DFT results

Formula; Symmetry; Case; Functional; Result; experiment
ringwoodite (Mg2SiO4); -; -; HSE06; smallest HSE06 direct gap between the first and second conduction bands near the band edge (up to 5 eV) 1.89 eV; -
BaCu4P2; R-3m, #166; -; r2SCAN; mean atomic volume 16.6 Å³ per atom; -
MgZr8(110) surface; I4/mmm, #139; -; r2SCAN; r2SCAN-calculated energy of nondissociative adsorption of H2O -0.88 eV; -
Sr2Cu2In; Immm, #71; -; r2SCAN+rVV10; E_form -0.21 eV atom⁻¹; -
Sr2Y2Hf2O9; P-3c1; -; an estimate of Ce³⁺'s light (PBEsol ΔSCF and a learned potential's force constants, scaled to measurement); estimated Ce³⁺ 5d–4f photoluminescence (PL) energy 2.76 eV; -
wulfenite (PbMoO4); I41/a; -; r2SCAN; "self-trapped electron level depth 1.31 eV; self-trapping energy of the electron polaron 0.49 eV; depth of the self-trapped electron level on Mo 1.31 eV"; -
MnFe4Ga; P-1, #2; -; r2SCAN; "density ρ 7.70 g/cm^3; formation energy with respect to competing phases 49 meV/atom; E_coh per atom 4.17 eV atom⁻¹; density of states at the Fermi level 0.57 per eV per atom"; -
Ni3RhGa4; R3; -; r2SCAN; "G 54 GPa; Young's modulus (Y) 147 GPa"; -
double perovskite Ba2MnMoO6; Fm-3m; -; HSE06; "largest site-resolved magnetic moment 4.23 μB; saturation magnetic polarisation J_s 0.00 T; min(E_non-FM) − E_FM -11 meV per magnetic atom"; ordered moment = 3.87 μB (for Mn, in a non-collinear model, at 1.5 K, by neutron diffraction, on a powder)
YBi15O24; P1, #1; -; r2SCANh; computed band gap 3.46 eV; -
Rb2PtC2; P-3m1, #164; -; an optimally tuned hybrid (PBE-based, with a spin-orbit correction); computed lowest direct band gap minus fundamental band gap from the optimally tuned hybrid 0.00 eV; -
Ba2Sr2As2O; I4/mmm, #139; -; r2SCAN+rVV10; E_form -1.91 eV atom⁻¹; -
La2Bi2Ti3O12; Pc, #7; neutral oxygen vacancy defect; r2SCAN; net magnetic moment of the vacancy supercell relative to the pristine supercell 0.00 μB; -
CeNiZn; P-62m, #189; -; r2SCAN; magnetic moment per atom 0.15 μ_B/atom; -
SrZr(AsO4)2; C2/m, #12; non-spin-polarized; r2SCANh; "computed lowest direct bandgap 5.21 eV; density ρ 4.24 g/cm^3"; -
KLi2AsSe4; I-42m, #121; -; DD-r2SCANH with spin-orbit coupling; offset of the lowest direct gap above the band gap computed with DD-r²SCANH 0.00 eV; -